First-principles data

When Fe2InSc2 (No. 127) is calculated with DFT-PBE, the magnetic moment is 0.66 Bohr magnetons per atom. We ran DFT (LDA) on Al2Co (No. 164) (at 8 GPa) and found that its magnetic moment is 0.02 Bohr magnetons per atom. When Co2O8TiW (No. 38) (on the lattice of Co2ZrWO8) is calculated with DFT-PBE, the magnetic moment is 0.67 Bohr magnetons per atom. We ran DFT-PBEsol on CdCrSe2 (R3m) (-1% uniaxial strain along [11-20]) and found that its magnetic moment is 1.00 Bohr magnetons per atom. We ran PBE+U on B3FeMgO7 (No. 67) and found that its magnetic moment is 0.00 Bohr magnetons per atom. We ran DFT-PBEsol on Y2Mn2O7 (Fd-3m) (spins ferromagnetic) and found that its magnetic moment is 0.55 Bohr magnetons per atom. In the lab, Y2Mn2O7 (Fd-3m) shows a saturation moment per atom of 0.4818 μB (powder, 5 K, magnetization versus field). We ran DFT-PBEsol on CoFe (R-3m) (on the lattice of PtFe) and found that its magnetic moment is 2.25 Bohr magnetons per atom. Experimentally, unstrained CoFe (Pm-3m) has a saturation moment per atom of 2.4 μB (nearly complete atomic order). When Co2NiRu3 (No. 164) (on the lattice of Fe3Co2Ni) is calculated with DFT-PBE, the magnetic moment is 0.47 Bohr magnetons per atom. When TaNb2Co8Ni (Pmm2) is calculated with DFT-PBE, the magnetic moment is 0.30 Bohr magnetons per atom. When ordered FeS0.5Se0.5 (No. 21) is calculated with DFT-PBE, the magnetic moment is 0.00 Bohr magnetons per atom. We ran DFT-PBE on CrNiO2 (P3m1) (remark: doubtful) and found that its magnetic moment is 1.13 Bohr magnetons per atom. When TaVO4 (P-421m) (spins alternating (100) planes) is calculated with DFT (LDA), the magnetic moment is 0.00 Bohr magnetons per atom. When SeTeV (No. 164) is calculated with DFT (LDA), the magnetic moment is 0.27 Bohr magnetons per atom. When Ni2O5Sr3 (No. 8) is calculated with DFT-r2SCAN, the magnetic moment is 0.20 Bohr magnetons per atom. When manganese selenide (No. 194) is calculated with LDA (VWN), the magnetic moment is 0.00 Bohr magnetons per atom. When Fe2NiPt (No. 47) (+4.5% biaxial strain in the (010) plane) is calculated with DFT (LDA), the magnetic moment is 1.66 Bohr magnetons per atom. When Co3S2Sn2 (No. 166) (-2% biaxial strain in the (11-20) plane) is calculated with DFT (LDA), the magnetic moment is 0.09 Bohr magnetons per atom. In experiments on unstrained Co3S2Sn2 (shandite, R-3m), the saturation moment per atom is 0.124 μB (single crystal). When Ag2CoSn (No. 216) is calculated with DFT-PBEsol, the magnetic moment is 0.22 Bohr magnetons per atom. When MgCd2CuO4 (R3m) is calculated with DFT-PBEsol, the magnetic moment is 0.07 Bohr magnetons per atom. When Ti2TaWCo8 (R3m) (+2% biaxial strain in the (0001) plane) is calculated with DFT-PBE, the magnetic moment is 0.26 Bohr magnetons per atom. When Fe5Y (No. 191) (-2% biaxial strain in the (0001) plane) is calculated with DFT-PBE, the magnetic moment is 1.51 Bohr magnetons per atom. When CoFe2Ni4Pt (No. 47) is calculated with LAK, the magnetic moment is 1.42 Bohr magnetons per atom. We ran DFT-r2SCAN on AsKNiO4 (No. 148) and found that its magnetic moment is 0.00 Bohr magnetons per atom. We ran DFT-PBE on C14 Fe2Sc (-2% biaxial strain in the (10-10) plane) and found that its magnetic moment is 0.75 Bohr magnetons per atom. Measurements on unstrained Fe2Sc (P63/mmc) find a net moment of 0.967 μB/atom (at 4.2 K, by magnetometry).